compound; symmetry; system; experiment; method; remark; result
ZnAgCa; C2/m, monoclinic; -1.5% (001) biaxial strain; -; DFT (PBEsol); -; "a 10.40 Å; cell parameter along the b axis 4.484 Å; c-axis length 7.219 Å; theoretical density 5.656 g/cm^3; avg. NN distance rNN 2.753 Å; shortest bond length from Ca to its first coordination sphere 3.086 Å"
hcp Pd; P63/mmc; +2% biaxial strain in the (10-10) plane; -; EAM (force field); without LO-TO splitting; highest phonon wavenumber at q = 0 (without LO–TO splitting) 186 cm⁻¹
AlGaInAs₃; P3m1, trigonal; -; -; HSE06 hybrid DFT; -; computed E_gap 1.04 eV
Pb₆C₅Ge; P3m1, trigonal; -; -; SevenNet-0 (machine-learned potential); -; lowest zone-center optical phonon frequency (negative if imaginary) 13.07 cm⁻¹
Hg₃Na; Pm-3m, cubic; -; -; PBEsol+D3(BJ); -; cell volume per atom 21.5 Å³ per atom
ZrLi₄S₃O; Cmc2₁, orthorhombic; -; -; DFT (PBE); -; "a 9.776 Å; cell parameter along the b axis 8.813 Å; c-axis length 7.411 Å; theoretical density 2.405 g/cm^3; avg. NN distance rNN 2.161 Å; shortest bond length from O to its first coordination sphere 1.969 Å"
Ni₃Pt₅; Cmm2, orthorhombic; +1% (100) biaxial strain; -; DFT-LDA; -; net magnetization 0.40 μ_B/atom
GaIn₃Se₃S; P3m1, trigonal; -; -; PBE+D3(BJ); -; "a 3.924 Å; c-axis length 16.45 Å; theoretical density 5.170 g/cm^3; avg. NN distance rNN 2.586 Å; shortest bond length from Ga to its first coordination sphere 2.526 Å; distance from gallium to the furthest atom in its first coordination sphere 2.631 Å"
Mo; P6/mmm, hexagonal; -; Mo (Im-3m): volume 15.57 Å³/atom (diffraction); DFT (PBE); -; cell volume per atom 16.1 Å³ per atom
HgCd₂S₂Se; P3m1, trigonal; -0.8% (0001) biaxial strain; -; DFT (PBE); -; "energy difference ΔE with respect to the unstrained lattice 1.112 meV per atom; average in-plane stress (tensile positive) -0.679 GPa"
AlFeBi₂O₆; R3, rhombohedral; shear strain of +1.12% between the [0001] and [11-20] directions; -; DFT (PBEsol); -; "max. atomic spin moment ms 3.950 Bohr magnetons; energy difference ΔE with respect to the unstrained lattice 0.221 meV per atom; shear stress τ 0.555 GPa"
V₂O₃; R-3m, rhombohedral; 8 GPa; V2O3 (R-3c) at ambient pressure: volume 9.86 Å³/atom (diffraction); PET-OMAD-S (machine-learned potential); -; cell volume per atom 14.9 Å³ per atom
orthorhombic-I HfO2; Pbca; -; HfO2 (phase not stated): band gap 5.8 eV; HSE06@PBE; -; computed E_gap 5.85 eV
W₂VN₃; Amm2, orthorhombic; shear strain of +6.75% between the [010] and [100] directions; -; DFT (PBE); -; "mean density of states in a window of roughly ±0.2 eV centred on EF 0.518 states/eV per atom; energy difference ΔE with respect to the unstrained lattice 21.96 meV per atom; shear stress τ 10.43 GPa"
Sc₂Y₃BN₆; Cm, monoclinic; -; -; SevenNet-0 (machine-learned potential); without LO-TO splitting; highest phonon wavenumber at q = 0 (without LO–TO splitting) 1175 cm⁻¹
Ru2Mo; C2/c; -; -; DFT (PBE); -; "theoretical density 11.43 g/cm^3; avg. NN distance rNN 2.663 Å; a 8.310 Å; cell parameter along the b axis 4.768 Å; c-axis length 5.168 Å; lattice angle β of the conventional cell 122.2 degrees"
monoclinic BaBiO3; C2/m; -; -; DFT (PBEsol); -; ΔE (vs. Fm-3m phase) -23.53 meV per atom
NiTiGeSi; Pmn2₁, orthorhombic; shear strain of +4.5% between the [001] and [100] directions; -; DFT (PBE); -; "mean density of states in a window of roughly ±0.2 eV centred on EF 0.334 states/eV per atom; energy difference ΔE with respect to the unstrained lattice 2.532 meV per atom; shear stress τ 1.332 GPa"
LiAg2Ga; Fm-3m; -; -; PBE+D3; -; lowest zone-center optical phonon frequency (negative if imaginary) 101.2 cm⁻¹
TiCrN₂; P4/mmm, tetragonal; in the unit cell of CrZrN₂; -; DFT-LDA; -; net magnetization 0.69 μ_B/atom
NiAs-type CrSb; P63/mmc; -; ordered moment 2.7 μB (B8_1 (NiAs type), for Cr, given as 2S, below Neel point, neutron diffraction); LDA (VWN); -; "mean density of states in a window of roughly ±0.2 eV centred on EF 0.639 states/eV per atom; Fermi-surface average of vF 4.144 10⁵ m/s; degree of spin polarisation around EF 20.04 %; max. atomic spin moment ms 2.391 Bohr magnetons"
SiNbAlC; P-3m1, trigonal; -; -; PET-OMat-S (machine-learned potential); -; cell volume per atom 13.8 Å³ per atom
ordered In₀.₅Al₁.₅O₃; R3, rhombohedral; -; -; HSE06@PBE; -; computed E_gap 5.17 eV
AlAgCaLi; F-43m, cubic; 2.5 GPa; -; PET-OMAD-S (machine-learned potential); -; lowest zone-center optical phonon frequency (negative if imaginary) 124.2 cm⁻¹